When LaAgSeTe in P21/c (on the lattice of LaAgSTe) is calculated with WC, the calculated band gap is 0.59 eV.

When Ga2PSb in P3m1 (at 3 GPa) is calculated with WC, the density of states within about 0.2 eV of the Fermi level is 0.055 states/eV per atom.

We ran PBE on AlCu in R-3m, No. 166 and found that its density of states within about 0.2 eV of the Fermi level is 0.310 states/eV per atom and its mean Fermi velocity is 9.481 10⁵ m/s.

We ran PBE on LaCdGe in P-6m2, No. 187 and found that its mean distance to the nearest neighbour is 2.885 Å and its lattice constant c is 4.394 Å.

When YPb₂NbO₆ in Amm2, No. 38 is calculated with MACE-MPA-0 (machine-learned potential), the shear modulus (Hill average) is 19.61 GPa, the Young's modulus (Hill average) is 53.67 GPa, the Poisson's ratio (Hill average) is 0.368, the longitudinal speed of sound in a polycrystal is 3.671 km/s, the transverse speed of sound in a polycrystal is 1.676 km/s and the elastic Debye temperature is 221.1 K.

We ran GFN1-xTB (tight binding) on CoNi2Si6 in Immm (+1.5% biaxial strain in the (001) plane) and found that its volume is 14.6 Å³/atom.

When YAl3O6 in C2/m is calculated with SevenNet-l3i5 (machine-learned potential), the bulk modulus is 136 GPa.

When CoNiSi2 in Pmn21 (-1% biaxial strain in the (100) plane) is calculated with PBE, the volume is 11.9 Å³/atom.

When Co₃Al₂VO₈ in R-3m, No. 166 is calculated with PBE+U, the volume is 10.2 Å³/atom.

We ran LDA on manganous sulfide in R-3m, No. 166 and found that its net magnetic moment is 0.00 μB/atom.

We ran PBE on ReMoO₅ in Cc, No. 9 (P = 4 GPa) (remark: doubtful: the average over energy may be far from the value at the Fermi level itself, and can even change the other way) and found that its density of states within about 0.4 eV of the Fermi level is 0.370 states/eV per atom.

When In3P2As in P3m1 is calculated with PBE+D3(BJ), the shear modulus (Hill average) is 28.92 GPa, the Young's modulus (Hill average) is 74.89 GPa, the elastic constant C11 is 105.8 GPa, the elastic constant C12 is 41.81 GPa, the elastic constant C13 is 34.81 GPa and the elastic constant C33 is 113.1 GPa.

When Hg₃Zn₃SeTe₅ in P3m1, No. 156 ((0001)-plane biaxial strain: +1.5%) is calculated with PET-OMAD-S (machine-learned potential), the volume is 30.9 Å³/atom.

We ran SevenNet-0 (machine-learned potential) on Pb₂SnTiSe₆ in Pmm2, No. 25 and found that its volume is 30.1 Å³/atom.

We ran GFN1-xTB (tight binding) on titanium disulphide in P-3m1, No. 164 ((0001)-plane biaxial strain: +1%) (remark: doubtful: it relaxed to a cell whose proportions differ from the given one's by over 8%) and found that its density of states within about 0.2 eV of the Fermi level is 0.398 states/eV per atom, its mean Fermi velocity is 0.988 10⁵ m/s, its energy relative to the unstrained cell is 1.514 meV/atom and its mean in-plane stress, positive in tension is 1.219 GPa.

We ran PBE on tungsten dinitride in P-6m2, No. 187 (-1% [1-100] uniaxial strain) and found that its volume is 9.6 Å³/atom. Experiment gives unstrained WN2 (R-3m) a volume of 13.18 Å³/atom (diffraction).

We ran rev-vdW-DF2 on N₂OI in R-3m, No. 166 and found that its density of states within about 0.2 eV of the Fermi level is 0.473 states/eV per atom.

We ran PET-MAD-S 1.6+D3(BJ) (machine-learned potential) on Ga3PAs2 in P63mc and found that its volume is 21.6 Å³/atom.

When GeSiN2O in Cm is calculated with PBEsol, the hole mass (harmonic mean over directions) is 1.754 m_e.

We ran PBE on RbGeI3 in Pm-3m (at 2 GPa) and found that its volume is 39.2 Å³/atom. Experiment gives RbGeI3 (Pm-3m) at ambient pressure a volume of 43.07 Å³/atom (diffraction).

We ran PBE+D3 on SnGe2SiO8 in Immm and found that its mean electron effective mass is 0.26 m_e.

We ran PBEsol on iron platinum in Pm-3m, No. 221 (remark: not the ground state) and found that its lattice constant a is 3.012 Å, its density is 15.25 g/cm³, its mean distance to the nearest neighbour is 2.608 Å and its shortest distance from Pt to another atom is 2.608 Å. Measurements on FePt (tetraferroplatinum, tetragonal, P4/mmm) find a density of 15.16 g/cm³.

We ran PBE on Pt2Si in P63/mmc (at 12 GPa) and found that its density of states within about 0.2 eV of the Fermi level is 0.477 states/eV per atom.

We ran PET-OMAD-S (machine-learned potential) on Al5InN6 in P31m (-3% biaxial strain in the (0001) plane) and found that its energy relative to the unstrained cell is 26.48 meV/atom and its mean in-plane stress, positive in tension is -13.24 GPa.

When NbTi₃O₈ in C2/m, No. 12 ((001)-plane biaxial strain: -1.2%) is calculated with LAK (remark: doubtful), the density of states within about 0.4 eV of the Fermi level is 0.338 states/eV per atom.

We ran PBE on Sb₄NI in P3m1, No. 156 (remark: doubtful: it includes the strain energy of another functional's geometry) and found that its formation energy is 0.34 eV/atom.

When Zn2PBr in R3m is calculated with LDA, the lowest optical phonon at the zone centre (negative if imaginary) is 47.82 cm⁻¹.

We ran PET-MAD-S 1.6 (machine-learned potential) on In₃NPAs in P3m1, No. 156 and found that its bulk modulus is 75 GPa.

When zinc-blende GaSb in F-43m (+2% biaxial strain in the (001) plane) is calculated with PBEsol, the volume is 29.1 Å³/atom.

We ran LDA on TiNbCu4 in F-43m (+1% biaxial strain in the (001) plane) and found that its volume is 12.9 Å³/atom.

When Hf2GaAl in Cmmm (+1% biaxial strain in the (010) plane) is calculated with PET-OMAD-S (machine-learned potential), the volume is 18.3 Å³/atom.

We ran MACE-MPA-0 (machine-learned potential) on GeSi₂N₄ in Imma, No. 74 ((001)-plane biaxial strain: -0.8%) and found that its volume is 8.9 Å³/atom.